BiClSr<sub>2</sub> in R-3m was studied in HSE06, where its calculated band-gap energy equals 1.15 eV.

Ba2SbBr in R-3m was studied in HSE06, where its calculated band-gap energy equals 1.46 eV.

Experiment gives Cs2SnCl6 (Fm-3m) an optical gap of 4.39 eV (powder, UV-vis absorption edge). vacancy-ordered double perovskite Cs2SnCl6 in Fm-3m was studied in HSE06, where its calculated band-gap energy equals 3.94 eV.

vacancy-ordered double perovskite Rb2HfBr6 in Fm-3m was studied in HSE06, where its calculated band-gap energy equals 4.27 eV.

Cl<sub>6</sub>Na<sub>2</sub>Ti in Fm-3m was studied in r²SCAN+rVV10, where its calculated band-gap energy equals 2.26 eV.

Ca<sub>2</sub>IP in R-3m was studied in evGW0, where its calculated band-gap energy equals 3.14 eV.

Ag2SiS3 in Cmc21 was studied in r2SCAN, where its calculated band-gap energy equals 1.69 eV.

AgIn2S3I in Cm was studied in DD-r²SCANH with spin-orbit coupling, where its calculated band-gap energy equals 2.14 eV.